DFT results

Formula  Space group  System  Method  V/N [Å3/atom]  measured
B2IrW2  Fddd, no. 70  -  r2SCAN  13  -
Ti3Te2S2Cl4  P2/m  -  HSEsol  25  -
K4P2Zn  R-3m, no. 166  -  PBE  35  volume = 34.53 Å³/atom (diffraction)
Ga2HfIr  Cmcm, no. 63  -  r2SCAN  16  -
Na5O12Pu3  R-3, no. 148  -  r2SCAN  14  -
La2LiO6V  P2_1/c, no. 14  -  PBE  12  -
PbI2  I4/mcm  -  PBE  39  PbI2 (R-3m): volume = 41.84 Å³/atom (diffraction)
RaHfF6  R-3  -  r2SCAN+rVV10  15  -
Mn4B3C  Pm  -  r2SCAN  8  -
SSeU  P-62m, no. 189  -  r2SCAN  22  -
H4Si6CO12  R-3m, no. 166  -  r2SCAN+rVV10  17  -
As3CsGa4Se2  P-4m2, no. 115  -  r2SCAN+rVV10  25  -
BrCuO2Pb  P2_1/m, no. 11  -  r2SCANh  20  -
LiN3Zr2  Immm, no. 71  -  r2SCAN  12  -
BiNaO2  P4_2mc, no. 105  -  r2SCAN+rVV10  15  BiNaO2 (C2/c): volume = 15.60 Å³/atom (diffraction)
BaFe2O5Sr  C2, no. 5  -  r2SCAN+rVV10  15  -
neptunyl fluoride  R-3m, no. 166  -  r2SCAN+rVV10  15  -
F5Fe2Na  P2_1/m, no. 11  -  PBE  12  -
As8FeO24Pb3  C2/m, no. 12  -  r2SCAN+U+rVV10  12  -
bismuth  C2, no. 5  -  r2SCAN+rVV10  35  Bi (R-3m): volume = 35.07 Å³/atom (78 K, diffraction)
Al2NdSi2  P-3m1, no. 164  -  PBE  21  -
Ra2PdWO6  Fm-3m  -  r2SCAN  15  -
CaMn4Si4Y3  P4mm, no. 99  -  r2SCAN  20  -
F6NaV2  C2/m, no. 12  -  PBE+U  14  -
CaO5V2  Cmcm, no. 63  -  r2SCAN+rVV10  14  -
NbScSe2  P6_3/mmc, no. 194  non-spin-polarized  r2SCAN  19  -
Br6GeTl2  Fm-3m, no. 225  -  r2SCAN+rVV10  29  -
B2MgO6Ti  R-3, no. 148  -  HSE06  9  -
Be3C3Sc2  P6_3/mmc, no. 194  -  PBE  10  -
KCu2F4  P-1  -  r2SCAN+rVV10  15  -
AgCuLu2Te4  R3m, no. 160  -  HSE06  30  -
Ni4GaGe  Pmc21  -  r2SCAN  11  -